| formula | space group | system | functional | result | experiment |
|---|---|---|---|---|---|
| NiAl3 (nickel trialuminide) | No. 166 | +1.5% axial strain in the [0001] direction | DFT-PBE | mean transverse strain -0.543 % | - |
| NbW | No. 166 | under an applied pressure of 12 GPa | PET-MAD-S 1.6 (machine-learned potential) | enthalpy relative to the Cmmm structure 541.2 meV/atom | - |
| Ta2CoCu | No. 123 | - | DFT-PBEsol | volume 14 Å³ per atom | - |
| Sc3CoC4 | No. 71 | - | DFT (LDA) | volume 11 Å³ per atom | volume = 11.11 Å³/atom (293 K, diffraction) |
| InGa2Al2N5 | R3m | - | MACE-MPA-0+D3(BJ) (machine-learned potential) | bulk modulus 172 GPa | - |
| GeSi2O6 | No. 5 | (001) plane strained biaxially by -1% | PBE+D3(BJ) | computed band gap 4.7 eV | - |
| PtNiGeSi | Pm | +1% biaxial strain in the (100) plane | DFT-PBEsol | density of states within about 0.2 eV of the Fermi level 0.282 states/eV per atom; energy relative to the unstrained cell 2.091 meV/atom; mean in-plane stress, positive in tension 2.358 GPa | - |
| RbAu3S2 | C2/m | -1.5% uniaxial strain along [010] | DFT-r2SCAN | volume 28 Å³ per atom | - |
| Sc2O3 | C2/m | at 4 GPa | AM05 | enthalpy relative to the R-3c structure 47.44 meV/atom | - |
| NbSiC2 | P3m1 | - | PET-OMAD-S (machine-learned potential) | elastic constant C44 29.88 GPa | - |
| quartz-type germania | - | - | rigid-ion Morse (force field) | volume 17 Å³ per atom | volume = 13.54 Å³/atom (298 K, diffraction) |
| Mg2GeSiO6 | No. 146 | - | r²SCAN+rVV10 | electron effective mass 0.43 electron masses | - |
| W2Ti2C3Si | No. 164 | shear strain of +3.6% between the [11-20] and [1-100] directions | PET-OMAD-S (machine-learned potential) | energy relative to the unstrained cell 5.635 meV/atom; shear stress 4.447 GPa | - |
| MoCrSb4 | P2/m | - | PET-OMat-S (machine-learned potential) | formation energy 0.2 eV per atom | - |
| MnTe2 | Pa-3 | - | DFT-PBE | density 6.896 g/cm³; mean distance to the nearest neighbour 2.754 Å; lattice constant a 6.685 Å; mean distance from the Mn site to its 6 nearest neighbours 2.754 Å | density = 6.15 g/cm³ (from lattice constant), a = 6.953 Å (C2) |
| PbZnTe2 | No. 166 | under an applied pressure of 4 GPa | DFT-PBEsol | volume 26 Å³ per atom | - |